{"formula": "Mn₃VTe₈", "sg": "R3̄m, rhombohedral", "case": "free-standing 2D crystal, 1-layer-thick film", "xc": "r2SCAN+rVV10", "cleavage energy E_cl [J m⁻²]": 0.38}
{"formula": "CoAl", "sg": "P213", "xc": "GGA-PBEsol", "Poisson's ratio (Hill)": 0.280, "longitudinal sound speed in the polycrystalline material [km s⁻¹]": 7.050, "transverse wave speed c_T in a polycrystalline solid [km s⁻¹]": 3.897, "θ_D^el [K]": 568.8, "observed": "CoAl (Pm-3m): Debye temperature 630 K (calorimetric, adiabatic low-temperature calorimetry)"}
{"formula": "Fe3GeTe2", "sg": "P63/mmc", "xc": "PBEsol+DMFT", "max. long-lived d moment (PM state) [μB]": 1.843, "largest instantaneous d-shell magnetic moment [μB]": 2.364, "mass enhancement factor": 3.397}
{"formula": "AuAsTe₄(010)", "sg": "C2/m, monoclinic", "case": "slab thickness = 6.3 Å", "xc": "HSE06", "remark": "doubtful: this k-mesh is coarse for a metal", "VBM depth below vacuum [eV]": 5.17}
{"formula": "Pd2AgSe4", "sg": "I41/amd", "case": "Cu substituting for Ag, 1 in 4", "xc": "LDA", "remark": "doubtful: it includes the strain energy of another functional's geometry", "substitution energy E_sub [eV]": -0.17}
{"formula": "Zn₂CuPd₆", "sg": "Fmmm, orthorhombic", "case": "neutral hydrogen in an interstitial position, 27 atoms/cell", "xc": "HSE06", "average DOS within approximately ±0.4 eV of the Fermi level [states/eV per atom]": 0.270}
{"formula": "D019 Al₃Ti", "case": "neutral missing titanium atom, 48-atom supercell, Al-rich conditions", "xc": "PET-MAD-S 1.6 (machine-learned potential)", "E_form [eV]": 0.11}
{"formula": "GaAl3N3P", "sg": "Cm", "case": "Mg substituting for Al (site 4 of 6), 1 in 18", "xc": "GGA-PBEsol", "average DOS within approximately ±0.4 eV of the Fermi level [states/eV per atom]": 0.074}
{"formula": "hexagonal YSi₂", "case": "iridium atom occupying a silicon lattice site, 1 of 24 replaced", "xc": "SevenNet-l3i5 (machine-learned potential)", "substitution energy E_sub [eV]": -2.51}
{"formula": "YNi3", "sg": "C2/m", "case": "Ta substituting for Y (16-fold site), 1 in 9", "xc": "GGA-PBEsol", "average DOS within approximately ±0.4 eV of the Fermi level [states/eV per atom]": 1.030, "largest single-site spin moment (m_max) [μB]": 0.000}
{"formula": "Ta₂TiZrN₄", "sg": "Pmm2, orthorhombic", "case": "lead atom occupying a titanium lattice site, 1 of 4 replaced", "xc": "BEEF-vdW", "remark": "doubtful: it includes the strain energy of another functional's geometry", "substitution energy E_sub [eV]": 6.88}
{"formula": "Hg₂Cd₃S₄Se(100)", "sg": "I4̄m2, tetragonal", "case": "slab thickness = 8.3 Å", "xc": "r2SCAN+D3(BJ)", "remark": "doubtful: it includes the strain energy of another functional's geometry", "surface energy per unit area [J m⁻²]": 0.46}
{"formula": "K2Cd2STe2", "sg": "C2/m", "xc": "mBEEF", "theoretical max. energy gap near E_F [eV]": 2.059, "theoretical E_LUMO − E_HOMO [eV]": 2.059}
{"formula": "Al₃PdSc₃Si₂(101̄0)", "sg": "P6̄2m, hexagonal", "case": "slab thickness = 17.1 Å", "xc": "r²SCAN", "mean nearest-neighbour distance [Å]": 2.622, "film thickness measured between the outermost atomic centers [Å]": 16.00, "smallest interatomic separation [Å]": 2.528}
{"formula": "TaLaBa₂O₆", "sg": "R3̄, rhombohedral", "case": "potassium atom occupying a lanthanum lattice site, 1 of 4 replaced", "xc": "r²SCAN", "total magnetic moment per cell [μB]": 2, "largest single-site spin moment (m_max) [μB]": 0.150}
{"formula": "MgAs₂P₂", "sg": "P2₁/c, monoclinic", "xc": "PET-OMat-S (machine-learned potential)", "ΔH_f [eV/atom]": -0.24}
{"formula": "Ca3Mg2Al7", "sg": "C2/m", "xc": "GGA-PBEsol", "average DOS within approximately ±0.4 eV of the Fermi level [states/eV per atom]": 0.425}
{"formula": "PbAl₂Br₆", "sg": "R3, rhombohedral", "xc": "optPBE-vdW", "harmonic mean of the directional hole effective masses [m_e]": 1.394}
{"formula": "LaIrSb", "sg": "P-62m", "case": "(10-10) surface, 12.9 Å film", "xc": "r²SCAN", "vacuum work function [eV]": 2.74}
{"formula": "InPdCa₂", "sg": "P4/mmm, tetragonal", "xc": "r²SCAN", "average DOS within approximately ±0.4 eV of the Fermi level [states/eV per atom]": 0.495}
{"formula": "Ga2AlP3", "sg": "C2", "case": "(100) surface, 5.8 Å film", "xc": "HSE06@PBE", "theoretical E_g [eV]": 1.21}
{"formula": "Zr3NbCu2", "sg": "P4/mmm", "case": "neutral Nb vacancy, 24-atom cell", "xc": "HSE06", "average DOS within approximately ±0.4 eV of the Fermi level [states/eV per atom]": 0.918}
{"formula": "PdZr₆Te₂", "sg": "P6̄2m, hexagonal", "xc": "GGA-PBEsol", "wavenumber of the lowest-lying optical phonon at the Brillouin zone centre (negative if imaginary) [cm^-1]": 98.88}
{"formula": "PdAl6Ge2", "sg": "P31m", "case": "neutral H interstitial, 27-atom cell, from the pure elements", "xc": "MACE-MPA-0 (machine-learned potential)", "E_form [eV]": 0.23}
{"formula": "Pt₂BaP₃", "sg": "P2₁/c, monoclinic", "case": "cobalt atom occupying a platinum lattice site (site 1 of 3), 1 of 8 replaced", "xc": "BEEF-vdW", "remark": "doubtful: it includes the strain energy of another functional's geometry", "substitution energy E_sub [eV]": 1.37}
{"formula": "Ag3Sb", "sg": "P63/mmc", "xc": "MACE-MPA-0 (machine-learned potential)", "volume [Å³ per atom]": 20.1, "observed": "Ag3Sb (Pmm2): volume 18.93 Å³/atom (diffraction)"}
{"formula": "GaSc₂YN", "sg": "P4/mmm, tetragonal", "case": "neutral oxygen in an interstitial position, 30-atom cell, chemical potentials of the pure elements", "xc": "GGA-PBEsol", "E_form [eV]": -4.21}
{"formula": "Al₂GaN₃(010)", "sg": "Cc, monoclinic", "case": "slab thickness = 4.7 Å", "xc": "r²SCAN", "surface energy per unit area [J m⁻²]": 2.38}
{"formula": "YFeSi", "sg": "P4/nmm", "case": "Zr substituting for Y, 1 in 8", "xc": "SevenNet-0 (machine-learned potential)", "substitution energy E_sub [eV]": 0.06}
{"formula": "InAt₃", "sg": "C2/m, monoclinic", "case": "magnesium atom occupying an indium lattice site, 1 of 8 replaced", "xc": "HSE06+D3(BJ)", "theoretical max. energy gap near E_F [eV]": 1.374, "theoretical E_LUMO − E_HOMO [eV]": 0.000}
{"formula": "CdGe₂O₅", "sg": "P1̄, triclinic", "case": "copper atom occupying a cadmium lattice site, 1 of 4 replaced", "xc": "r2SCAN+rVV10", "theoretical max. energy gap near E_F [eV]": 1.389, "theoretical E_LUMO − E_HOMO [eV]": 1.389}
{"formula": "Al₃AuPt₂Zr₃", "sg": "P31m, trigonal", "case": "neutral gold-on-aluminum antisite, 54-atom cell, chemical potentials of the pure elements", "xc": "HSE06", "remark": "doubtful: it includes the strain energy of another functional's geometry", "E_form [eV]": 0.67}